[PBEsol] Cd4MgSeTe4 (space group #44): volume = 32.6 Å³ per atom
[r2SCAN] As2Ga4PSb (space group #82): volume = 23.5 Å³ per atom
[r2SCAN] Ge3Si6Sn (space group #119): volume = 22.2 Å³ per atom
[AM05] Ge7Si3 (space group #160): volume = 22.2 Å³ per atom
[PBEsol] beta-strontium carbodiimide (space group #166): volume = 16.9 Å³ per atom [observed: volume 17.12 Å³/atom (293 K, diffraction)]
[HISS+SOC] CdSe3TeZn3 (space group #25), uniaxial [010] strain of -1.2%: volume = 25.4 Å³ per atom
[PET-OMat-S (machine-learned potential)] In4AlN5 (space group R3m), -4.5% uniaxial strain along [1-100]: volume = 14.7 Å³ per atom
[vdW-DF3-opt2] CaS2Y (space group #123): volume = 21.3 Å³ per atom
[rev-vdW-DF2] Al2Au2SSe3 (space group #5): volume = 23.1 Å³ per atom
[LDA] LaO6PtSb (space group #149): volume = 13.4 Å³ per atom
[optPBE-vdW] AuV (space group #51): volume = 15.6 Å³ per atom
[r2SCAN+SOC] SnGe3C2 (space group P3m1), at 5 GPa: volume = 16.2 Å³ per atom
[LDA] digallium tetraiodide (space group #12): volume = 37.0 Å³ per atom [observed: GaI2 (R3c): volume 39.97 Å³/atom (diffraction)]
[LDA] AuPt (space group #51): volume = 15.8 Å³ per atom
[HSE06] CrF6Rb (space group #148) (remark: doubtful): volume = 16.5 Å³ per atom
[r2SCAN] HfO3Zn (space group #161): volume = 11.5 Å³ per atom
[SCAN] zirconium monogermanide (space group #216): volume = 28.5 Å³ per atom
[PBEsol] Al2GaTi3 (space group #65): volume = 15.5 Å³ per atom
[r2SCAN] Co2P2Zr (space group #164): volume = 13.9 Å³ per atom
[PET-OMAD-S (machine-learned potential)] CdGaSbSe (space group R3m), -3% biaxial strain in the (0001) plane: volume = 27.2 Å³ per atom
[r2SCAN] hafnium(III) nitride (space group #189): volume = 12.7 Å³ per atom [observed: HfN (Fm-3m): volume 11.53 Å³/atom (diffraction)]
[PBEsol] Ag2CdSSnTe3 (space group #8): volume = 30.2 Å³ per atom
[PBEsol] AlCdCuS3 (space group #8): volume = 20.1 Å³ per atom
[HSE06] Cu2SiTe2S (space group Cm): volume = 23.1 Å³ per atom
[r2SCAN] I2KO6Rb (space group #6): volume = 18.2 Å³ per atom
[r2SCAN+SOC] N2TaTi (space group #36): volume = 10.2 Å³ per atom
[PBEsol] CdS4Sn3 (space group #123): volume = 22.7 Å³ per atom
[r2SCAN+SOC] AsCa2Cu2Sb (space group #187), ε_biax = -2.4% in the (10-10) plane: volume = 20.9 Å³ per atom
[r2SCAN] Ge2N2O (space group Cmc21), +2% uniaxial strain along [010]: volume = 14.0 Å³ per atom [observed: unstrained Ge2N2O (Cmc21): volume 13.68 Å³/atom (diffraction)]
[LDA] AuPtRhZr (space group #47): volume = 15.7 Å³ per atom
[AM05] Al3BaMg (space group #119): volume = 24.4 Å³ per atom
[PBEsol] BrClI2Rb2 (space group #8), superlattice with 1/1 periodicity: volume = 42.1 Å³ per atom